AM05 gives Ba2SnO4 (space group P21/m) (at 4 GPa) a calculated energy gap of 2.86 eV.
AK13 gives ferroelectric LiTaO3 (space group R3c) (+1.5% biaxial strain in the (0001) plane) a calculated energy gap of 4.27 eV. In experiments on unstrained LiTaO3 (R3c), the band gap is 4.8 eV (powder, UV-vis diffuse reflectance).
TM gives MgPd5 (space group P-62m) a calculated energy gap of 0.00 eV.
HSE06 hybrid DFT gives AlO (aluminium(II) oxide) (space group I4/mmm) a calculated energy gap of 3.70 eV.
HSE06 hybrid DFT predicts that AuV8 (space group I4/mmm) (+1% (001) biaxial strain) has a calculated energy gap of 0.00 eV.
WC predicts that Au2SSe3Tl2 (space group Amm2) has a calculated energy gap of 0.00 eV.
vdW-DF2 gives Au3F2S (space group Immm) (+1.6% uniaxial deformation along [100]) a calculated energy gap of 0.00 eV.
r2SCAN meta-GGA predicts that BaHfO9Sn2Sr2 (space group P3m1) has a calculated energy gap of 3.68 eV.
HSE03 predicts that PdSi2Ti2 (space group Immm) has a calculated energy gap of 0.00 eV.
HSE06 hybrid DFT predicts that Sn2Zr (space group I4/mcm) (using the NbSn2 cell parameters) has a calculated energy gap of 0.00 eV.
HSE06 hybrid DFT predicts that CoGe (cobalt monogermanide) (space group Pnma) (using the CoSi cell parameters) has a calculated energy gap of 0.00 eV. In experiments on unstrained CoGe (P213), the band gap is 0 eV (metallic, no gap).
rev-vdW-DF2 predicts that rhombohedral trinickel carbide (+2% (10-10) biaxial strain) has a calculated energy gap of 0.00 eV.
HSE06 hybrid DFT predicts that Pb2ScNbO6 (PSN) (space group R-3) has a calculated energy gap of 3.63 eV. In experiments on Pb2ScNbO6 (alloy, Pm-3m), the band gap is 3.2 eV (optical absorption edge).
TASK predicts that indium monoantimonide-I (under an applied pressure of 2 GPa) has a calculated energy gap of 0.64 eV. Experiment gives InSb (cubic, F-43m) at ambient pressure a band gap of 0.18 eV (300 K).
HSE06 hybrid DFT gives Ag2GeSTe2 (space group Cmc2_1) a calculated energy gap of 0.64 eV.
r²SCAN+D3(BJ) gives Au2KNaTe2 (space group Amm2) a calculated energy gap of 1.82 eV.